crystal; symmetry; case; theory; remark; result; experiment
wurtzite SiGe; P63mc; -; DFT-r2SCAN; doubtful: it includes the strain energy of another functional's geometry; relative energy vs. the P-3m1 polymorph 1.49 meV per atom; -
cubic LaAlO3; Pm-3m; -0.8% biaxial strain in the (001) plane; GW (G₀W₀@PBE); -; computed direct gap Eg,dir 4.881 eV; unstrained LaAlO3 (R-3c): band gap 5.6 eV (single crystal, optical measurement)
Hf3TiN4; R-3m; (10-10)-plane biaxial strain: +0.8%; PET-MAD-S 1.6 (machine-learned potential); -; atomic volume 11.2 Å³ per atom; -
CoTi3O7; R-3; -; DFT-r2SCAN; -; largest on-site spin moment 2.650 Bohr magnetons; -